orthorhombic CaY2S4 (Pnma, orthorhombic) was studied in DD-r²SCANH with spin-orbit coupling, where its offset of the lowest direct gap above the band gap computed with DD-r²SCANH equals 0.00 eV.
Within the study of a defect (r²SCAN+rVV10, against HSE06's band edges), Be_i in tetragonal ordered CdTe0.5Se0.25S0.25 (I-42m, tetragonal) is found to have a defect formation enthalpy at mid-gap E_F under the growth conditions most favourable to the defect of 1.61 eV and an interstitial formation energy at mid-gap (elemental reference) of 0.71 eV.
The (11-1) facet of monoclinic ScHf6N (C2/c, monoclinic) was studied in r²SCAN, where its E_surf equals 2.05 J/m2.
orthorhombic BaNd2CoO5 (Immm, orthorhombic) was studied in r²SCAN+U (remark: 4f levels left out), where its computed min. direct gap equals 2.24 eV.
Within r²SCAN+rVV10, monoclinic PbBi4S7 (Cm, monoclinic) is found to have an average volume per atom of 25.9 Å^3/atom.
hexagonal YTaB4 (P6/mmm, hexagonal) was studied in r²SCAN, where its bulk modulus equals 233 GPa.
MgPtZn (Cmcm) was studied in r²SCAN, where its net magnetic moment μ equals 0.00 μB per atom.
TiCu4 (I4/m) was studied in r²SCAN, where its formation enthalpy equals -0.08 eV per atom. Measurements on TiCu4 (Pnma) find a formation enthalpy of -27.65 kJ/mol, or -0.05731 eV/atom (calorimetry).